KCo2Se2Br2 (space group Immm) was studied in r2SCAN+rVV10, where its lowest plasma frequency ωp along any direction equals 0.65 eV, its highest Drude plasma frequency along any direction equals 3.90 eV, its root-mean-square band velocity at EF equals 4.19 10⁵ m/s, its resistivity scaling figure of merit ρ0 × λ equals 41.9 10⁻¹⁶ Ω m², its minimum ρλ over the transport axes equals 17.2 10⁻¹⁶ Ω m² and its worst-axis ρλ product equals 258.3 10⁻¹⁶ Ω m².
Within HSE06, K2O2 (space group P63/mmc) is found to have a calculated band gap of 4.40 eV.
Within r2SCAN+rVV10, Rh5Ta10H4 (space group P4_2/mnm, tetragonal) is found to have a wavenumber of the softest optical phonon of 49 cm^-1, a maximum zone-center phonon frequency without the nonanalytic correction of 1667 cm^-1 and a frequency ω for in-phase motion of hydrogen and its periodic copies of 1378 cm^-1.
Within r2SCAN+rVV10, IrKTe2 (space group R-3m, rhombohedral) is found to have a density of 7.31 g/cm^3, an energy above the convex hull of competing phases of 44 meV/atom and a crystal binding energy relative to isolated atoms of 4.00 eV per atom.
GaZnYb (space group P6_3/mmc, hexagonal) was studied in r2SCAN, where its average volume per atom equals 19.9 A^3/atom.
RaPdC2N4 (space group P4/m, tetragonal) was studied in r2SCAN, where its density equals 5.23 g/cm^3, its energy above the convex hull of competing phases equals 171 meV/atom and its crystal binding energy relative to isolated atoms equals 5.26 eV per atom.
beta-TeO3 was studied in an optimally tuned hybrid with spin-orbit coupling, where its calculated band gap equals 3.51 eV. Experimentally, it has a band gap of 3.25 eV (VF3-type rhombohedral (phase I, beta-TeO3), powder).
CaLiBO3 (space group P6_3/m, hexagonal) was studied in r2SCAN, where its ΔEf equals -2.84 eV per atom.